Calculated properties

| Formula | Symmetry | System | Functional | Remark | Result | experimental value |
|---|---|---|---|---|---|---|
| Pt2PdFe9 | P4/mmm | -1.5% uniaxial strain along [001] | DFT-PBEsol | - | electronic density of states near the Fermi level (within about 0.4 eV) 1.181 states/eV per atom; spin polarization near EF -38.19 %; max. atomic spin moment ms 2.652 μ_B | - |
| ReSnTeS₂Se | Cm, monoclinic | -3% biaxial strain in the (010) plane | HISS | - | electronic density of states near the Fermi level (within about 0.4 eV) 0.273 states/eV per atom | - |
| Nb₃VAu₂ | C2/m, monoclinic | - | DFT (LDA) | - | electronic density of states near the Fermi level (within about 0.4 eV) 0.749 states/eV per atom | - |
| C₁₂H₈N₂Te₄ | P1̄, triclinic | at 1 GPa | DFT-r2SCAN | - | electronic density of states near the Fermi level (within about 0.4 eV) 0.082 states/eV per atom | - |
| La₂Co₁₇ | R3̄m, rhombohedral | - | DFT-r2SCAN | - | electronic density of states near the Fermi level (within about 0.4 eV) 0.990 states/eV per atom; spin polarization near EF -69.33 %; max. atomic spin moment ms 1.826 μ_B | - |
| Ba₃Nb₂TiO₉ | P3̄m1, trigonal | - | vdW-DF-cx | - | electronic density of states near the Fermi level (within about 0.4 eV) 0.235 states/eV per atom | - |
| Ta2WCo5Ni4 | Pmm2 | - | vdW-DF-C09 | - | electronic density of states near the Fermi level (within about 0.4 eV) 0.632 states/eV per atom | - |
| InAl₂N₂As | P3m1, trigonal | - | DFT-HSE06 | - | electronic density of states near the Fermi level (within about 0.4 eV) 0.136 states/eV per atom | - |
| Hf₂Nb₃WN₆ | Amm2, orthorhombic | - | DFT-r2SCAN | - | electronic density of states near the Fermi level (within about 0.4 eV) 0.297 states/eV per atom | - |
| In₄Al₂N₅P | P3m1, trigonal | - | rev-vdW-DF2 | - | electronic density of states near the Fermi level (within about 0.4 eV) 0.093 states/eV per atom | - |
| Ga2AlN2Sb | P63mc | at 1.5 GPa | vdW-DF-cx | doubtful | electronic density of states near the Fermi level (within about 0.4 eV) 0.192 states/eV per atom | - |
| Au9Zn2 | C2/m | - | r²SCAN+rVV10 | - | electronic density of states near the Fermi level (within about 0.4 eV) 0.267 states/eV per atom | - |
| Pt₅S₃Se₆Te | P3m1, trigonal | - | rev-vdW-DF2 | - | electronic density of states near the Fermi level (within about 0.4 eV) 0.296 states/eV per atom | - |
| YPd₂Bi | P4/mmm, tetragonal | P4/mmm order with 33% unlike pairs | DFT (LDA) | doubtful | electronic density of states near the Fermi level (within about 0.4 eV) 0.534 states/eV per atom | - |
| Y₂C₃ | I4̄3d, cubic | +0.8% uniaxial strain along [001] | DFT-r2SCAN | - | electronic density of states near the Fermi level (within about 0.4 eV) 0.337 states/eV per atom; strain energy Es 0.600 meV/atom; uniaxial normal stress (compression negative) 1.795 GPa | - |
| Ba₅YC₆ | C2/m, monoclinic | - | DFT-r2SCAN | - | electronic density of states near the Fermi level (within about 0.4 eV) 1.100 states/eV per atom | - |
| HfZrC₂ | P3̄m1, trigonal | - | DFT-r2SCAN | - | electronic density of states near the Fermi level (within about 0.4 eV) 0.164 states/eV per atom; energy relative to the P63/mmc ordering 8.872 meV/atom | - |
| Y₁₀CdAg | Cmmm, orthorhombic | - | DFT-HSE06 | - | electronic density of states near the Fermi level (within about 0.4 eV) 1.230 states/eV per atom | - |
| Ir₂Rh₄Al₃Ga₃ | Pmmm, orthorhombic | +2.4% uniaxial strain along [100], other dimensions held | r²SCAN+SOC | doubtful: the average over energy may be far from the value at the Fermi level itself, and can even change the other way | electronic density of states near the Fermi level (within about 0.4 eV) 0.335 states/eV per atom | - |
| Mo2As2P | Cm | - | DFT-PBEsol | - | electronic density of states near the Fermi level (within about 0.4 eV) 0.276 states/eV per atom; energy measured from that of the Imm2 ordering with an unlike-pair fraction of 30% -29.75 meV/atom | - |
| Sn₂C₁₁Si | R3m, rhombohedral | - | SOGGA | doubtful | electronic density of states near the Fermi level (within about 0.4 eV) 0.073 states/eV per atom | - |
| Hf₄GaO₈ | F4̄3m, cubic | -0.5% biaxial strain in the (001) plane | BLYP | - | electronic density of states near the Fermi level (within about 0.4 eV) 0.232 states/eV per atom | - |
| Cd₂Sn₂HgTe₅ | P1̄, triclinic | - | DFT-HSE06 | - | electronic density of states near the Fermi level (within about 0.4 eV) 0.214 states/eV per atom | - |
| Pt₂Pd₈MgInGe₂ | I4/mmm, tetragonal | +1.2% biaxial strain in the (001) plane | MS-B86bl | - | electronic density of states near the Fermi level (within about 0.4 eV) 0.679 states/eV per atom | - |
| AuZn₅ | P2₁/m, monoclinic | - | DFT-PBEsol | - | electronic density of states near the Fermi level (within about 0.4 eV) 0.260 states/eV per atom | - |
| Sn₃Si₃C₈ | R3m, rhombohedral | at 3 GPa | GAM | - | electronic density of states near the Fermi level (within about 0.4 eV) 0.035 states/eV per atom | - |
| CoAg₄Cu₃ | Pm, monoclinic | - | DFT-r2SCAN | - | electronic density of states near the Fermi level (within about 0.4 eV) 0.332 states/eV per atom; max. atomic spin moment ms 1.898 μ_B | - |
| BaVSe2H | P4/mmm | - | DFT-PBEsol | not the ground state | electronic density of states near the Fermi level (within about 0.4 eV) 0.695 states/eV per atom; max. atomic spin moment ms 1.609 μ_B | - |
| D019 Fe₃Ge | P6₃/mmc, hexagonal | spins up-up-down-down | DFT-r2SCAN | - | electronic density of states near the Fermi level (within about 0.4 eV) 0.683 states/eV per atom; max. atomic spin moment ms 2.631 μ_B | Fe3Ge (hexagonal kagome, Mn3Sn type, P63/mmc): ordered moment = 2 μB (for Fe) |
| MnO₄ | P2/m, monoclinic | spins alternating (100) planes | TM | - | electronic density of states near the Fermi level (within about 0.4 eV) 0.429 states/eV per atom; max. atomic spin moment ms 2.093 μ_B | - |
| Mo₂IrNiSi₂ | F4̄3m, cubic | at 4 GPa | TM | - | electronic density of states near the Fermi level (within about 0.4 eV) 0.931 states/eV per atom | - |
| NbP | Pnma | - | HISS | - | electronic density of states near the Fermi level (within about 0.4 eV) 0.335 states/eV per atom | - |